Relaxed structures from a DFT study of interstitial Co in Y2O3 (Ia-3)

They can include metastable forms and reference structures, such as a clean host or a free molecule. Learned potentials proposed many of the starting structures, and made any amorphous part.

A periodic cell (CoO48Y32, charge +3), relaxed in DD-RSH-CAM:
81
Lattice="0 0 -10.6087 0 10.6087 0 10.6087 0 0" pbc="T T T"
Y 2.658 2.999 -10.603
Y 5.305 10.607 -10.607
O 3.821 1.393 -9.566
O 6.768 3.964 -9.605
O 1.477 6.674 -9.545
O 4.183 9.118 -9.25
O 8.806 9.116 -9.293
O 9.545 1.476 -9.237
O 1.053 3.812 -9.217
O 3.927 4.291 -9.151
O 6.662 1.119 -9.119
O 6.62 7.105 -9.116
O 1.338 9.604 -9.144
O 9.117 6.619 -8.805
Y 5.268 2.677 -8.312
Y 0.166 7.957 -8.244
Y 2.986 0.032 -7.973
Y 8.245 0.166 -7.953
Y 7.667 5.136 -7.958
Co 7.956 7.955 -7.956
Y 2.317 5.27 -7.939
Y 5.137 7.954 -7.667
Y 0.035 2.625 -7.6
O 6.795 9.293 -7.105
O 1.377 1.012 -6.761
O 9.25 4.182 -6.793
O 3.965 6.307 -6.769
O 9.294 8.807 -6.795
O 4.251 1.489 -6.695
O 6.367 3.826 -6.675
O 1.121 6.793 -6.661
O 7.105 6.794 -6.618
O 3.827 9.237 -6.367
O 9.144 1.338 -6.307
O 1.482 3.909 -6.346
Y 5.234 0.029 -5.273
Y 2.646 2.303 -5.309
Y 7.973 2.986 -5.271
Y 5.273 5.233 -5.274
Y 10.607 5.304 -5.305
Y 2.678 7.599 -5.267
Y 0.03 0.03 -5.233
Y 7.954 8.244 -5.137
O 6.762 1.376 -4.291
O 3.839 3.917 -4.267
O 1.49 9.216 -4.251
O 9.119 6.661 -4.183
O 6.307 9.143 -3.965
O 1.036 1.464 -3.917
O 9.566 3.82 -3.909
O 4.292 6.761 -3.926
O 3.918 1.036 -3.839
O 6.695 4.25 -3.813
O 1.394 6.345 -3.821
O 9.237 9.544 -3.827
Y 5.31 2.644 -2.999
Y 0.033 7.939 -2.987
Y 7.6 0.035 -2.677
Y 3 5.309 -2.658
Y 8.312 5.267 -2.626
Y 2.304 10.602 -2.645
Y 10.602 2.658 -2.304
Y 5.271 7.972 -2.317
O 9.217 1.052 -1.49
O 1.386 4.267 -1.465
O 6.675 6.367 -1.476
O 3.909 9.565 -1.482
O 6.346 1.482 -1.394
O 4.267 3.838 -1.386
O 1.012 9.15 -1.377
O 9.605 6.767 -1.338
O 3.813 6.694 -1.052
O 6.793 9.25 -1.12
O 1.465 1.385 -1.037
O 9.15 3.926 -1.012
Y 7.958 7.666 -0.166
Y 5.274 5.272 -0.07
Y 0.032 0.07 -0.03
Y 7.94 2.316 -0.032
Y 0.07 5.273 -0.031
Y 2.626 8.311 -0.036

A periodic cell (CoO48Y32, charge +3, net moment 4 μB), relaxed in DD-RSH-CAM:
81
Lattice="0 0 -10.6087 0 10.6087 0 10.6087 0 0" pbc="T T T"
Y 5.301 10.605 -10.607
O 3.814 1.391 -9.571
O 6.761 3.939 -9.616
O 1.497 6.678 -9.54
O 8.737 9.099 -9.267
O 9.542 1.467 -9.224
O 1.054 3.816 -9.211
O 6.533 6.993 -9.183
O 4.182 9.124 -9.243
O 6.661 1.116 -9.116
O 3.929 4.288 -9.147
O 1.325 9.598 -9.142
O 9.177 6.532 -8.916
Y 5.258 2.668 -8.319
Y 0.184 7.944 -8.245
Y 2.977 0.035 -7.971
Y 7.676 5.096 -7.997
Co 7.956 7.955 -7.956
Y 8.236 0.207 -7.915
Y 2.327 5.266 -7.941
Y 5.12 7.967 -7.667
Y 0.045 2.634 -7.593
O 6.735 9.379 -6.996
O 1.375 1.014 -6.765
O 9.252 4.186 -6.796
O 3.979 6.313 -6.77
O 4.249 1.486 -6.701
O 6.37 3.835 -6.687
O 1.121 6.787 -6.668
O 9.38 8.918 -6.729
O 7.175 6.811 -6.644
O 3.806 9.233 -6.372
O 9.151 1.363 -6.296
O 1.489 3.911 -6.341
Y 0.023 0.003 -5.258
Y 5.261 0.017 -5.303
Y 2.645 2.289 -5.303
Y 7.973 2.991 -5.27
Y 5.261 5.22 -5.266
Y 0.002 5.306 -5.304
Y 2.674 7.596 -5.267
Y 7.976 8.286 -5.104
O 6.77 1.374 -4.29
O 3.837 3.911 -4.267
O 9.121 6.672 -4.189
O 1.492 9.209 -4.247
O 6.315 9.147 -3.951
O 1.036 1.46 -3.917
O 9.568 3.826 -3.913
O 4.29 6.761 -3.932
O 3.922 1.03 -3.843
O 6.694 4.247 -3.822
O 1.394 6.341 -3.821
O 9.242 9.55 -3.797
Y 5.304 2.639 -2.999
Y 0.04 7.936 -2.978
Y 7.598 0.038 -2.663
Y 2.303 10.607 -2.656
Y 3.001 5.304 -2.647
Y 8.315 5.264 -2.64
Y -0.001 2.663 -2.304
Y 5.263 7.975 -2.325
O 9.218 1.055 -1.481
O 1.381 4.272 -1.46
O 6.67 6.36 -1.506
O 3.909 9.569 -1.482
O 6.344 1.476 -1.39
O 4.268 3.842 -1.386
O 9.597 6.764 -1.352
O 1.013 9.15 -1.371
O 3.811 6.702 -1.056
O 6.792 9.239 -1.114
O 1.466 1.391 -1.036
O 9.142 3.928 -1.013
Y 7.937 7.625 -0.199
Y 0.043 0.082 -0.037
Y 7.939 2.311 -0.033
Y 2.659 3.013 0
Y 0.042 5.285 -0.001
Y 5.281 5.299 -0.045
Y 2.629 8.315 -0.036

A periodic cell (CoO48Y32, charge -3, net moment 2 μB), relaxed in DD-RSH-CAM:
81
Lattice="0 0 -10.6087 0 10.6087 0 10.6087 0 0" pbc="T T T"
Y 0.015 0.1 -10.572
Y 2.601 2.95 -10.556
O 3.967 1.412 -9.654
O 6.766 3.948 -9.576
O 1.517 6.672 -9.611
O 9.098 9.252 -9.593
O 1.376 9.415 -9.356
O 9.375 1.648 -9.29
O 4.315 9.116 -9.273
O 6.671 1.038 -9.15
O 1.018 3.907 -9.246
O 9.217 6.35 -9.16
O 6.348 6.796 -9.238
O 3.912 4.246 -9.116
Y 5.348 2.682 -8.334
Y 0.015 8.015 -8.256
Co 1.013 0.017 -7.978
Y 3.302 0.014 -7.989
Y 2.304 5.327 -7.976
Y 7.623 5.316 -7.977
Y 8.335 10.606 -7.965
Y 0.019 2.632 -7.692
Y 5.347 7.961 -7.614
O 9.224 4.279 -6.808
O 3.934 6.395 -6.813
O 6.659 9.599 -6.799
O 4.296 1.535 -6.704
O 6.374 3.85 -6.694
O 1.038 6.739 -6.723
O 1.358 1.225 -6.598
O 9.357 8.97 -6.648
O 9.092 1.38 -6.359
O 1.52 3.965 -6.373
O 6.796 6.691 -6.439
O 3.951 9.234 -6.32
Y 2.611 7.685 -5.394
Y 10.606 10.526 -5.39
Y 5.348 0.042 -5.301
Y 2.638 2.352 -5.285
Y 7.978 3.011 -5.332
Y 0.02 5.303 -5.338
Y 5.366 5.407 -5.239
Y 7.873 8.24 -5.223
O 6.813 1.417 -4.264
O 9.223 6.688 -4.313
O 3.841 3.97 -4.239
O 1.481 9.235 -4.241
O 9.557 3.845 -3.954
O 1.052 1.51 -3.898
O 4.168 6.84 -3.948
O 6.306 9.26 -3.909
O 3.925 1.092 -3.839
O 6.692 4.203 -3.819
O 1.387 6.356 -3.845
O 9.208 9.531 -3.806
Y 5.298 2.671 -3.011
Y 0.012 7.971 -3.023
Y 2.292 0.018 -2.678
Y 7.636 0.023 -2.679
Y 2.986 5.323 -2.672
Y 8.251 5.401 -2.738
Y 5.391 7.895 -2.393
Y 10.593 2.687 -2.337
O 9.217 1.114 -1.523
O 1.377 4.272 -1.498
O 1.063 9.151 -1.45
O 3.945 9.569 -1.531
O 6.344 1.476 -1.429
O 4.248 3.815 -1.379
O 6.691 6.302 -1.391
O 9.552 6.826 -1.416
O 1.482 1.416 -1.113
O 9.104 3.977 -1.084
O 3.843 6.679 -1.096
O 6.831 9.212 -1.099
Y 7.924 2.366 -0.06
Y 2.653 8.306 -0.087
Y 5.352 10.598 -0.073
Y 5.274 5.316 -0.001
Y 10.603 5.338 -0.027
Y 7.973 7.611 -0.002

A periodic cell (CoO48Y32, charge -3), relaxed in DD-RSH-CAM with forces of up to 0.11 eV/Å left:
81
Lattice="0 0 -10.6087 0 10.6087 0 10.6087 0 0" pbc="T T T"
Y 2.596 2.952 -10.551
Y 0.019 0.097 -10.543
O 3.96 1.393 -9.665
O 6.762 3.94 -9.58
O 1.514 6.703 -9.611
O 9.068 9.231 -9.643
O 9.396 1.695 -9.285
O 4.363 9.096 -9.29
O 1.521 9.49 -9.307
O 6.682 1.037 -9.162
O 1.019 3.929 -9.237
O 9.221 6.351 -9.152
O 6.349 6.776 -9.24
O 3.907 4.238 -9.114
Y 5.344 2.663 -8.335
Y 0.022 8.062 -8.258
Y 3.271 10.57 -8.051
Y 2.303 5.342 -7.976
Y 7.622 5.308 -7.985
Y 8.358 10.604 -7.976
Co 0.864 0.072 -7.932
Y 10.604 2.691 -7.678
Y 5.359 7.953 -7.619
O 9.225 4.287 -6.801
O 3.935 6.393 -6.812
O 6.671 9.585 -6.8
O 4.269 1.508 -6.732
O 6.368 3.84 -6.695
O 1.043 6.749 -6.722
O 1.349 1.227 -6.596
O 9.374 8.964 -6.615
O 1.516 3.968 -6.372
O 6.804 6.68 -6.442
O 3.938 9.231 -6.351
O 9.092 1.386 -6.348
Y 2.608 7.689 -5.397
Y 5.344 0.041 -5.326
Y 2.647 2.348 -5.287
Y 7.971 3.008 -5.329
Y 0.021 5.318 -5.332
Y 10.585 10.527 -5.339
Y 5.367 5.409 -5.239
Y 7.871 8.23 -5.223
O 6.809 1.414 -4.272
O 9.226 6.689 -4.303
O 3.84 3.967 -4.246
O 1.483 9.24 -4.226
O 9.559 3.842 -3.953
O 4.16 6.837 -3.954
O 3.921 1.085 -3.85
O 1.052 1.51 -3.897
O 6.297 9.26 -3.921
O 6.687 4.197 -3.819
O 1.387 6.362 -3.84
O 9.209 9.537 -3.792
Y 5.293 2.663 -3.014
Y 0.011 7.972 -3.011
Y 2.294 0.022 -2.663
Y 7.628 0.019 -2.677
Y 2.987 5.317 -2.673
Y 8.249 5.398 -2.74
Y 5.399 7.884 -2.406
Y 10.593 2.684 -2.326
O 9.22 1.107 -1.519
O 1.378 4.276 -1.49
O 3.95 9.563 -1.542
O 6.345 1.474 -1.436
O 4.243 3.807 -1.382
O 6.684 6.288 -1.398
O 9.555 6.821 -1.417
O 1.071 9.141 -1.425
O 1.486 1.418 -1.106
O 9.103 3.981 -1.09
O 3.847 6.671 -1.102
O 6.826 9.198 -1.116
Y 7.931 2.366 -0.058
Y 2.677 8.304 -0.09
Y 5.368 10.589 -0.08
Y 5.273 5.301 -0.005
Y 10.6 5.348 -0.02
Y 7.969 7.598 -0.008

A periodic cell (CoO48Y32, net moment 1 μB), relaxed in DD-RSH-CAM with forces of up to 0.14 eV/Å left:
81
Lattice="0 0 -10.6087 0 10.6087 0 10.6087 0 0" pbc="T T T"
Y 2.599 2.961 -10.566
O 3.88 1.392 -9.6
O 6.758 3.933 -9.572
O 1.472 6.644 -9.586
O 9.132 9.246 -9.524
O 9.409 1.556 -9.239
O 1.009 3.884 -9.231
O 9.185 6.319 -9.158
O 6.332 6.797 -9.23
O 4.256 9.144 -9.232
O 6.638 1.047 -9.143
O 3.899 4.251 -9.123
O 1.385 9.389 -9.107
Y 5.295 2.668 -8.325
Y 10.585 7.817 -8.327
Y 3.042 0.049 -8.003
Y 8.216 0.039 -7.981
Y 2.303 5.295 -7.961
Y 7.58 5.3 -7.964
Co 0.359 10.472 -7.832
Y 0.016 2.675 -7.662
Y 5.286 7.961 -7.606
O 9.216 4.278 -6.799
O 3.912 6.362 -6.789
O 6.687 9.558 -6.784
O 4.252 1.489 -6.706
O 6.34 3.829 -6.694
O 1.034 6.755 -6.689
O 9.656 9.203 -6.719
O 1.383 1.016 -6.614
O 9.137 1.381 -6.372
O 1.484 3.906 -6.365
O 6.785 6.704 -6.351
O 3.825 9.23 -6.348
Y 2.649 2.301 -5.285
Y 7.952 3.009 -5.326
Y 5.291 5.312 -5.307
Y 10.605 5.29 -5.304
Y 2.631 7.624 -5.313
Y 7.967 8.321 -5.315
Y 5.291 10.607 -5.305
Y 10.57 0.048 -5.14
O 6.792 1.383 -4.273
O 3.818 3.927 -4.258
O 9.123 6.695 -4.271
O 1.467 9.232 -4.219
O 1.052 1.515 -3.873
O 9.547 3.82 -3.934
O 4.241 6.794 -3.928
O 6.356 9.115 -3.937
O 3.926 1.046 -3.824
O 6.678 4.263 -3.832
O 1.374 6.35 -3.817
O 9.199 9.54 -3.785
Y 5.296 2.658 -3.006
Y -0.001 7.948 -2.982
Y 8.286 5.315 -2.668
Y 2.313 0.004 -2.635
Y 7.589 0.003 -2.646
Y 2.992 5.292 -2.647
Y 10.597 2.674 -2.302
Y 5.297 7.95 -2.313
O 9.217 1.066 -1.499
O 1.367 4.257 -1.485
O 6.673 6.353 -1.488
O 3.917 9.543 -1.492
O 6.336 1.475 -1.409
O 4.243 3.812 -1.383
O 9.541 6.797 -1.39
O 1.051 9.136 -1.366
O 1.48 1.391 -1.093
O 9.094 3.937 -1.075
O 3.81 6.683 -1.059
O 6.786 9.224 -1.057
Y 5.296 0.002 -0.028
Y 0.016 0.073 -0.009
Y 7.916 2.33 -0.024
Y 5.277 5.301 -0.008
Y 10.591 5.292 -0.027
Y 7.941 7.617 -0.005
Y 2.644 8.282 -0.001

A periodic cell (CoO48Y32, charge -2, net moment 1 μB), relaxed in DD-RSH-CAM with forces of up to 0.11 eV/Å left:
81
Lattice="0 0 -10.6087 0 10.6087 0 10.6087 0 0" pbc="T T T"
Y 10.599 0.086 -10.552
Y 10.591 5.32 -10.598
Y 7.957 7.608 -10.6
Y 2.581 2.937 -10.538
O 3.94 1.402 -9.625
O 6.749 3.946 -9.57
O 1.483 6.66 -9.578
O 9.074 9.236 -9.581
O 9.35 1.636 -9.272
O 1.348 9.4 -9.331
O 1 3.887 -9.222
O 6.334 6.781 -9.228
O 4.292 9.101 -9.242
O 6.651 1.032 -9.135
O 3.895 4.247 -9.113
O 9.187 6.335 -9.138
Y 5.322 2.664 -8.327
Y 10.604 7.993 -8.245
Co 0.987 0 -7.957
Y 3.277 0.001 -7.957
Y 8.324 0 -7.958
Y 2.265 5.305 -7.957
Y 7.598 5.305 -7.957
Y 10.604 2.616 -7.67
Y 5.322 7.945 -7.588
O 9.187 4.275 -6.776
O 3.895 6.363 -6.803
O 6.651 9.578 -6.78
O 4.291 1.508 -6.672
O 6.334 3.828 -6.687
O 1 6.722 -6.693
O 1.35 1.209 -6.584
O 9.35 8.974 -6.644
O 9.075 1.374 -6.334
O 1.482 3.949 -6.337
O 6.749 6.664 -6.344
O 3.939 9.207 -6.29
Y 2.58 7.671 -5.377
Y 10.6 10.522 -5.363
Y 5.329 0.009 -5.273
Y 2.615 2.323 -5.26
Y 7.957 3.001 -5.315
Y 5.257 5.308 -5.307
Y 10.592 5.29 -5.316
Y 7.899 8.267 -5.268
O 6.79 1.399 -4.234
O 3.807 3.939 -4.234
O 9.094 6.659 -4.243
O 1.465 9.213 -4.213
O 1.034 1.48 -3.881
O 9.537 3.818 -3.922
O 4.234 6.8 -3.935
O 6.32 9.146 -3.893
O 3.916 1.062 -3.808
O 6.657 4.268 -3.821
O 1.361 6.352 -3.827
O 9.193 9.517 -3.799
Y 5.282 2.658 -2.993
Y 10.59 7.96 -2.993
Y 2.266 0.001 -2.653
Y 7.621 0 -2.653
Y 2.972 5.304 -2.654
Y 8.283 5.305 -2.653
Y 10.591 2.65 -2.314
Y 5.282 7.951 -2.313
O 9.193 1.093 -1.507
O 1.361 4.258 -1.478
O 6.657 6.342 -1.485
O 3.916 9.547 -1.498
O 6.319 1.464 -1.413
O 4.234 3.811 -1.371
O 9.536 6.792 -1.385
O 1.035 9.129 -1.426
O 1.464 1.396 -1.093
O 9.095 3.95 -1.063
O 3.806 6.67 -1.072
O 6.79 9.211 -1.072
Y 7.899 2.343 -0.037
Y 5.258 5.301 0.001
Y 2.615 8.287 -0.045
Y 5.329 10.6 -0.033

A periodic cell (CoO48Y32, charge -2, net moment 1 μB), relaxed in DD-RSH-CAM with forces of up to 0.14 eV/Å left:
81
Lattice="0 0 -10.6087 0 10.6087 0 10.6087 0 0" pbc="T T T"
Y 10.591 5.336 -10.596
Y 7.95 7.593 -10.605
Y -0.001 0.089 -10.522
Y 2.573 2.939 -10.53
O 3.93 1.38 -9.634
O 6.745 3.937 -9.572
O 1.481 6.691 -9.579
O 9.05 9.213 -9.636
O 9.366 1.678 -9.261
O 4.341 9.092 -9.253
O 1.501 9.482 -9.278
O 1.001 3.919 -9.214
O 6.331 6.767 -9.225
O 6.664 1.033 -9.148
O 3.892 4.239 -9.114
O 9.192 6.336 -9.128
Y 5.313 2.644 -8.33
Y 0.007 8.044 -8.246
Y 2.27 5.323 -7.958
Y 7.593 5.301 -7.963
Y 3.233 10.56 -8.015
Y 8.346 10.6 -7.97
Co 0.824 0.055 -7.917
Y 10.586 2.679 -7.661
Y 5.33 7.938 -7.589
O 9.19 4.281 -6.775
O 3.899 6.36 -6.798
O 6.662 9.561 -6.781
O 4.272 1.477 -6.701
O 6.327 3.813 -6.691
O 1.007 6.729 -6.692
O 1.337 1.206 -6.587
O 9.365 8.963 -6.618
O 9.08 1.379 -6.324
O 1.476 3.956 -6.335
O 6.753 6.655 -6.343
O 3.922 9.204 -6.323
Y 2.577 7.672 -5.377
Y 5.323 0.003 -5.298
Y 2.621 2.312 -5.272
Y 7.951 2.999 -5.313
Y 5.257 5.301 -5.308
Y 10.589 5.305 -5.307
Y 7.896 8.261 -5.268
Y 10.583 10.521 -5.31
O 6.784 1.393 -4.246
O 3.802 3.93 -4.242
O 9.094 6.662 -4.232
O 1.469 9.213 -4.191
O 1.032 1.476 -3.883
O 9.537 3.815 -3.921
O 4.233 6.793 -3.941
O 6.312 9.143 -3.902
O 3.911 1.059 -3.822
O 6.656 4.258 -3.824
O 1.363 6.354 -3.822
O 9.197 9.518 -3.783
Y 5.28 2.652 -2.998
Y 10.593 7.954 -2.974
Y 2.974 5.296 -2.654
Y 8.28 5.298 -2.653
Y 7.614 10.606 -2.653
Y 2.274 0.004 -2.638
Y 10.593 2.652 -2.306
Y 5.284 7.944 -2.32
O 9.198 1.088 -1.502
O 1.364 4.261 -1.471
O 6.652 6.331 -1.494
O 3.921 9.544 -1.505
O 6.324 1.463 -1.422
O 4.234 3.803 -1.374
O 9.534 6.785 -1.387
O 1.039 9.125 -1.399
O 1.471 1.402 -1.093
O 9.098 3.951 -1.064
O 3.807 6.663 -1.076
O 6.786 9.202 -1.086
Y 7.905 2.344 -0.036
Y 5.259 5.292 -0.003
Y 2.636 8.29 -0.048
Y 5.345 10.596 -0.04

A periodic cell (CoO48Y32, charge -1), relaxed in DD-RSH-CAM with forces of up to 0.10 eV/Å left:
81
Lattice="0 0 -10.6087 0 10.6087 0 10.6087 0 0" pbc="T T T"
Y 10.573 0.033 -10.597
Y 2.62 2.973 -10.581
O 3.905 1.404 -9.613
O 6.76 3.937 -9.567
O 1.469 6.648 -9.575
O 9.066 9.227 -9.58
O 9.417 1.596 -9.265
O 1.322 9.4 -9.292
O 1.022 3.837 -9.226
O 6.337 6.778 -9.225
O 4.287 9.093 -9.248
O 6.66 1.036 -9.132
O 3.903 4.257 -9.12
O 9.195 6.333 -9.137
Y 5.319 2.67 -8.323
Y 10.568 7.949 -8.277
Co 0.996 0.001 -7.957
Y 3.288 0.001 -7.958
Y 2.276 5.304 -7.957
Y 7.591 5.306 -7.957
Y 8.315 10.608 -7.958
Y 10.57 2.659 -7.638
Y 5.321 7.941 -7.592
O 9.194 4.275 -6.778
O 3.903 6.354 -6.796
O 6.659 9.575 -6.782
O 4.288 1.515 -6.667
O 6.339 3.83 -6.69
O 1.023 6.774 -6.689
O 1.322 1.207 -6.621
O 9.419 9.016 -6.649
O 9.064 1.382 -6.337
O 1.468 3.962 -6.339
O 6.759 6.672 -6.346
O 3.904 9.204 -6.303
Y 5.321 0.007 -5.27
Y 2.611 2.32 -5.275
Y 7.943 3.011 -5.303
Y 5.27 5.302 -5.306
Y 10.591 5.309 -5.308
Y 2.62 7.636 -5.331
Y 7.914 8.283 -5.285
Y 10.571 10.578 -5.315
O 1.459 9.22 -4.251
O 6.783 1.397 -4.239
O 3.801 3.934 -4.242
O 9.095 6.674 -4.244
O 1.02 1.476 -3.881
O 9.544 3.821 -3.922
O 4.237 6.793 -3.93
O 6.323 9.137 -3.901
O 3.904 1.062 -3.809
O 6.66 4.266 -3.818
O 1.368 6.354 -3.823
O 9.195 9.54 -3.802
Y 5.283 2.658 -2.998
Y 10.589 7.957 -3.005
Y 2.266 -0.001 -2.654
Y 7.602 0.001 -2.653
Y 2.979 5.306 -2.652
Y 8.287 5.303 -2.652
Y 10.586 2.651 -2.301
Y 5.279 7.953 -2.308
O 9.195 1.068 -1.503
O 1.368 4.253 -1.484
O 6.661 6.346 -1.49
O 3.904 9.549 -1.495
O 6.321 1.471 -1.405
O 4.235 3.815 -1.377
O 9.542 6.789 -1.385
O 1.018 9.134 -1.425
O 1.461 1.39 -1.057
O 9.097 3.936 -1.06
O 3.802 6.675 -1.062
O 6.784 9.212 -1.069
Y 7.912 2.327 -0.024
Y 5.272 5.306 -0.003
Y 10.593 5.302 0
Y 7.941 7.598 -0.002
Y 2.609 8.289 -0.033
Y 5.323 10.6 -0.033

A periodic cell (CoO48Y32, charge -1), relaxed in DD-RSH-CAM with forces of up to 0.13 eV/Å left:
81
Lattice="0 0 -10.6087 0 10.6087 0 10.6087 0 0" pbc="T T T"
Y 2.593 2.947 -10.552
Y 7.951 7.615 -10.599
O 3.92 1.398 -9.615
O 6.758 3.935 -9.566
O 1.477 6.667 -9.572
O 9.099 9.243 -9.555
O 1.326 9.417 -9.283
O 9.389 1.578 -9.248
O 1.004 3.888 -9.23
O 6.336 6.783 -9.227
O 4.274 9.113 -9.235
O 6.645 1.037 -9.133
O 3.898 4.25 -9.119
O 9.195 6.336 -9.132
Y 5.313 2.673 -8.326
Y 10.59 7.926 -8.249
Co 0.866 0 -7.957
Y 3.263 0 -7.957
Y 8.259 -0.001 -7.958
Y 2.279 5.304 -7.957
Y 7.589 5.306 -7.957
Y 10.59 2.683 -7.666
Y 5.314 7.937 -7.589
O 9.194 4.273 -6.784
O 3.898 6.36 -6.797
O 6.645 9.574 -6.781
O 4.275 1.496 -6.68
O 6.337 3.825 -6.688
O 1.005 6.722 -6.685
O 9.39 9.032 -6.667
O 1.325 1.193 -6.632
O 9.098 1.366 -6.361
O 1.476 3.943 -6.342
O 6.757 6.674 -6.348
O 3.92 9.211 -6.301
Y 2.593 7.662 -5.361
Y 5.322 0.003 -5.266
Y 2.623 2.322 -5.272
Y 7.951 2.995 -5.315
Y 5.266 5.308 -5.304
Y 10.593 5.291 -5.3
Y 7.916 8.278 -5.281
Y 10.596 10.537 -5.295
O 6.793 1.393 -4.242
O 3.804 3.934 -4.243
O 9.1 6.67 -4.243
O 1.472 9.214 -4.207
O 1.038 1.478 -3.897
O 9.536 3.811 -3.925
O 4.236 6.796 -3.932
O 6.33 9.138 -3.9
O 3.917 1.064 -3.812
O 6.664 4.264 -3.825
O 1.365 6.351 -3.826
O 9.202 9.526 -3.795
Y 5.287 2.663 -2.993
Y 10.597 7.95 -2.989
Y 2.287 0 -2.654
Y 7.61 0.001 -2.653
Y 2.977 5.305 -2.652
Y 8.283 5.304 -2.652
Y 10.595 2.659 -2.317
Y 5.285 7.947 -2.313
O 9.202 1.082 -1.511
O 1.365 4.257 -1.482
O 6.664 6.348 -1.482
O 3.917 9.546 -1.493
O 6.328 1.47 -1.406
O 4.235 3.812 -1.374
O 9.535 6.799 -1.381
O 1.037 9.132 -1.408
O 1.472 1.395 -1.1
O 9.101 3.94 -1.061
O 3.805 6.675 -1.062
O 6.793 9.216 -1.065
Y 10.597 0.073 -0.011
Y 7.915 2.331 -0.026
Y 5.268 5.3 -0.004
Y 10.595 5.32 -0.007
Y 2.622 8.287 -0.036
Y 5.324 10.605 -0.038

A periodic cell (CoO48Y32, charge +2, net moment 3 μB), relaxed in DD-RSH-CAM:
81
Lattice="0 0 -10.6087 0 10.6087 0 10.6087 0 0" pbc="T T T"
Y 0.006 0.038 -10.586
Y 7.974 2.341 -10.595
Y 5.304 5.326 -10.588
Y 5.348 10.581 -10.44
O 3.837 1.388 -9.56
O 6.79 3.94 -9.579
O 1.488 6.724 -9.581
O 9.12 9.264 -9.579
O 9.544 1.536 -9.24
O 1.058 3.848 -9.238
O 6.359 6.822 -9.239
O 4.228 9.12 -9.236
O 6.702 1.084 -9.124
O 3.922 4.282 -9.136
O 9.229 6.381 -9.141
O 1.373 9.59 -9.138
Y 5.295 2.713 -8.318
Y 0 7.971 -8.319
Y 2.962 0.03 -7.97
Y 8.335 0.031 -7.97
Y 2.302 5.335 -7.971
Y 7.619 5.336 -7.971
Y 10.607 2.7 -7.623
Y 5.295 7.957 -7.623
O 1.373 1.083 -6.804
O 9.229 4.29 -6.8
O 3.921 6.388 -6.804
O 6.701 9.586 -6.817
O 4.228 1.551 -6.705
O 6.358 3.849 -6.703
O 1.057 6.822 -6.703
O 9.543 9.134 -6.702
O 9.122 1.406 -6.362
O 1.488 3.946 -6.36
O 6.789 6.731 -6.362
O 3.838 9.283 -6.38
Y 5.347 0.092 -5.5
Y 0.008 0.021 -5.357
Y 5.304 5.344 -5.353
Y 2.621 2.352 -5.329
Y 7.975 3.041 -5.323
Y 0.006 5.341 -5.328
Y 2.661 7.649 -5.32
Y 7.973 8.33 -5.345
O 3.821 3.943 -4.272
O 9.123 6.729 -4.282
O 1.459 9.252 -4.279
O 6.784 1.417 -4.225
O 1.036 1.507 -3.936
O 9.57 3.859 -3.931
O 6.704 4.332 -3.853
O 4.276 6.796 -3.935
O 9.227 9.562 -3.864
O 3.951 1.039 -3.78
O 1.392 6.383 -3.841
O 6.18 9.325 -3.839
Y 5.326 2.844 -3.043
Y 0.007 7.95 -3.025
Y 2.16 0.032 -2.666
Co 5.163 0.029 -2.664
Y 7.797 0.03 -2.667
Y 2.98 5.335 -2.665
Y 8.335 5.336 -2.666
Y 0.007 2.72 -2.307
Y 5.326 7.825 -2.29
O 3.948 9.628 -1.55
O 9.226 1.109 -1.47
O 6.178 1.345 -1.495
O 1.392 4.287 -1.492
O 6.704 6.338 -1.478
O 4.278 3.873 -1.398
O 9.571 6.811 -1.4
O 1.035 9.164 -1.397
O 1.459 1.418 -1.053
O 9.123 3.941 -1.05
O 3.822 6.726 -1.061
O 6.779 9.254 -1.108
Y 2.662 3.022 -0.013
Y 0.006 5.329 -0.004
Y 7.977 7.63 -0.011
Y 2.622 8.319 -0.005
